First-principles data

- rutile germanium dioxide, +0.8% uniaxial strain along [110]: r2SCAN V/N 9 A^3/atom [lab value: unstrained GeO2 (P42/mnm): volume 9.20 Å³/atom (diffraction)]
- zincblende indium phosphide (F4̄3m, #216), -2% biaxial strain in the (110) plane: CHGNet 0.3.0 (machine-learned potential) E_strained − E_unstrained 1.830 meV/atom, mean in-plane normal stress in the tension-positive convention -0.496 GPa
- Ag₂CS₃ (P2₁/m, #11): PBEsol Voigt–Reuss–Hill shear modulus 11.05 GPa, Young's modulus (Voigt–Reuss–Hill average) 29.58 GPa, highest zone-center phonon frequency of the computed cell 913.7 cm-1, νH 0.338, polycrystalline longitudinal elastic wave velocity vl 3.179 km/s, shear sound speed (polycrystalline) 1.571 km/s
- Au2Cd3 (R-3m): MS0 DOS near EF (about ±0.2 eV) 0.280 states/eV per atom
- Sr₂AuBiO₆ (C2/m, #12), +0.8% biaxial strain in the (010) plane: r2SCAN (remark: without LO-TO splitting) highest Γ-point phonon frequency 674 cm-1
- NiAu₂CuSn₂ (Immm, #71), +2.25% uniaxial strain along [001], other dimensions held: vdW-DF2 DOS near EF (about ±0.2 eV) 0.575 states/eV per atom
- Zr₂SbS (R3m, #160): HSE12s+SOC calculated electronic band gap 0.0 eV
- ordered Cs₀.₅Li₀.₅I (P4/nmm, #129): r2SCAN lattice constant a 5.622 Å, c-axis length 10.65 Å, crystallographic density Dx 3.882 g/cm^3, average nearest-neighbor distance ⟨dNN⟩ 3.063 Å, shortest Li–X distance (X in the first shell) 2.715 Å, longest center-to-vertex distance in the Li coordination polyhedron 2.960 Å
- Ga₂SSe₂ (I4₁md, #109): PBEsol incompressibility 27 GPa
- Nb2MoW (Imm2): vdW-DF3-opt2 DOS near EF (about ±0.4 eV) 0.705 states/eV per atom
- GeSe2 (P63mc), -4.5% biaxial strain in the (0001) plane: HSE06 DOS near EF (about ±0.2 eV) 0.111 states/eV per atom
- Li₂GeSe₃ (Imm2, #44), +2% biaxial strain in the (001) plane: PBEsol minimum optical phonon frequency ω_min at the Γ point (imaginary modes negative) 43.81 cm-1
- RaSnCl₃F₃ (P1, #1): r2SCAN electron effective mass m* 0.61 m_e
- ordered Sc₀.₇₅Al₀.₂₅N (Pm3̄m, #221), at 20 GPa: QSGW calculated electronic band gap 1.3 eV
- cristobalite-type aluminum phosphate (I4̄, #82): r2SCAN (remark: without LO-TO splitting) highest Γ-point phonon frequency 1124 cm-1
- Pt₅Zn (C2/m, #12): r2SCAN formation energy from the elements -0.2 eV per atom